DFT results

AuGa3 in Amm2 by MACE-MPA-0 (machine-learned potential) -> formation energy -0.07 eV atom⁻¹
chromium tantalate (CrTaO4) in I4_1md, No. 109, ferromagnetic order by DFT-PBEsol -> V/N 10.8 Å^3/atom
Cu2WS2Se2 in Fmm2, No. 42, under an applied pressure of 4 GPa by MACE-MPA-0+D3(BJ) (machine-learned potential) -> V/N 19.9 Å^3/atom
strontium dysprosium manganese oxide (SrDyMn2O5) in P4/nmm, No. 129 by PBE+U -> formation energy -2.81 eV atom⁻¹
niobium zirconium molybdenum oxide (Nb2ZrMoO8) in Pmm2, No. 25, under uniaxial strain of +1.5% in the [010] direction by DFT-PBEsol (remark: doubtful: the cells may be in different spin or electronic states, so their differences needn't come from the stated change) -> magnetic moment per atom 0.15 μB/atom
boron arsenide (BAs) in P3m1, No. 156 by rev-vdW-DF2 (remark: without LO-TO splitting) -> highest Γ-point phonon frequency 823 1/cm [experiment: BAs (zinc blende, F-43m): highest zone-centre phonon = 697.7 cm⁻¹ (single crystal, Raman spectroscopy)]
lithium copper bromide (LiCuBr2), 2D slab by HSE06+D3(BJ) -> electron affinity χ 2.71 eV
SnS in Fm-3m, on the lattice of PbS by MACE-MPA-0 (machine-learned potential) -> isotropic shear modulus μ (Hill approximation) 21.31 GPa, VRH-averaged elastic modulus E 54.02 GPa, single-crystal elastic constant C11 83.83 GPa, single-crystal elastic constant C12 16.19 GPa, single-crystal elastic constant C44 15.50 GPa, Poisson's ratio (Voigt–Reuss–Hill average) 0.268 [experiment: SnS (Pnma): shear modulus = 23.1 GPa (at room temperature, from the speeds of sound, on a sintered polycrystal); unstrained SnS (Pnma): Young's modulus = 39.6 GPa (ultrasonic pulse echo), Poisson's ratio = 0.37 (ultrasonic pulse echo)]
zinc-blende MgSe in F-43m by DFT (LDA) -> average high-frequency dielectric constant 4.816, isotropically averaged refractive index n(λ → ∞) 2.195, refractive index difference ne − no 0.000 [experiment: MgSe (rock salt, Fm-3m): refractive index = 2.44 (at 589 nm); MgSe (rock-salt, Fm-3m): electronic permittivity = 5.95]
rutile-type zirconium dioxide by DFT-PBEsol -> static relative permittivity 35.5 [experiment: ZrO2 (phase not stated): static permittivity = 25 (gate dielectric)]
sodium indium sulfide (Na2In2S3) in C2/m, No. 12, under biaxial strain of +1.6% in the (010) plane by DFT-PBE -> longest In bond length in the first coordination shell 2.789 Å, (010) out-of-plane strain -0.800 %
gallium(II) sulfide (GaS), 2D slab, using the GaSe cell parameters by DFT (LDA) (remark: without LO-TO splitting) -> highest Γ-point phonon frequency 336 1/cm
zirconium iron telluride (Zr6FeTe2) in P-62m, No. 189 by SevenNet-l3i5 (machine-learned potential) -> V/N 21.4 Å^3/atom
WSeTe in Pm, No. 6, under biaxial strain of +2% in the (001) plane by PBE+D3(BJ) -> N(E) within ~0.4 eV of EF 0.320 states/eV per atom, E_strain 9.694 meV atom⁻¹, average in-plane normal stress (+ tensile, − compressive) 3.161 GPa
CdZn3S2Te2 in Cmm2, No. 35, under biaxial strain of -1% in the (010) plane by DFT-r2SCAN -> E_strain 1.805 meV atom⁻¹, average in-plane normal stress (+ tensile, − compressive) -1.038 GPa
zirconium titanium platinum silicide (Zr2TiPtSi4) in Pm, No. 6, under biaxial strain of -1% in the (001) plane by DFT-PBEsol -> E_strain 1.319 meV atom⁻¹, average in-plane normal stress (+ tensile, − compressive) -1.539 GPa
Cd3ZnS3Se in Pm, No. 6, +2.25% axial strain along [010] at fixed cross-section by DFT-HSE06 -> computed Eg (direct) 2.175 eV
zinc tin oxide (ZnSn3O4) in P4mm, No. 99 by PBE+D3(BJ) -> V/N 17.2 Å^3/atom
lead(II) bromide (PbBr2), 2D slab by HSE06@PBE -> electron affinity χ 3.93 eV
CsCaClI2 in P4/mmm, No. 123 by MACE-MPA-0 (machine-learned potential) -> single-crystal elastic constant C44 7.07 GPa
magnesium zinc selenide (Mg5ZnSe6) in Cmmm, No. 65 by DFT (LDA) (remark: doubtful) -> electron effective mass m* 0.18 m₀
potassium lanthanum tin oxide (KLaSn2O6) in P4/mmm, No. 123, under uniaxial strain of -2% in the [001] direction by DFT-PBEsol -> average transverse strain 0.503 %
magnesium zinc oxide (Mg5ZnO6) in P2/m, No. 10, under uniaxial strain of -1.2% in the [001] direction by DFT-PBE -> longest Mg bond length in the first coordination shell 2.133 Å, average transverse strain 0.215 %
delta-tungsten carbide by DFT-PBEsol -> N(E) within ~0.2 eV of EF 0.145 states/eV per atom, isotropic shear modulus μ (Hill approximation) 296.8 GPa, VRH-averaged elastic modulus E 717.4 GPa, single-crystal elastic constant C11 738.6 GPa, single-crystal elastic constant C12 243.3 GPa, single-crystal elastic constant C13 189.6 GPa [experiment: shear modulus = 270 GPa (ceramic, typical value), Young's modulus = 700 GPa (single crystal, whisker, along its axis), C11 = 720 GPa (single crystal), C12 = 254 GPa (single crystal, ultrasonic pulse-echo), C13 = 267 GPa (single crystal)]
intermetallic Li2LaPb in Fm-3m, No. 225 by PET-OMat-S (machine-learned potential) -> isotropic shear modulus μ (Hill approximation) 24.68 GPa, VRH-averaged elastic modulus E 60.46 GPa, single-crystal elastic constant C11 77.21 GPa, single-crystal elastic constant C12 16.34 GPa, single-crystal elastic constant C44 21.45 GPa, Poisson's ratio (Voigt–Reuss–Hill average) 0.225
vanadium germanide (VGe3) in Pm-3n, No. 223, under uniaxial strain of +1.5% in the [111] direction by DFT-r2SCAN (remark: doubtful) -> degree of spin polarisation around EF -13.13 %
Sn2Hf2S7Se in P3m1, No. 156 by PBE+D3(BJ) -> mh* (harmonic average over directions) 0.538 m₀
intermetallic MnFeNi6 in P4/mmm, No. 123, under biaxial strain of -1.2% in the (110) plane by PW91 -> computed energy gap 0.00 eV
alpha-LiAlO2 in R-3m by PBE+D3(BJ) -> V/N 8.0 Å^3/atom [experiment: LiAlO2 (P41212): volume = 10.43 Å³/atom (345 K, diffraction)]
intermetallic ScZrVMn in Pmmm, No. 47, shear strain of +6.75% between the [100] and [010] directions by PW91 (remark: not the ground state) -> magnetic moment per atom 1.02 μB/atom
CuScF2Cl2 in P4mm, No. 99 by DFT (LDA) -> formation energy -2.49 eV atom⁻¹
LiLaSn2O6 in Pmm2 by DFT (LDA) (remark: doubtful) -> mh* (harmonic average over directions) 1.758 m₀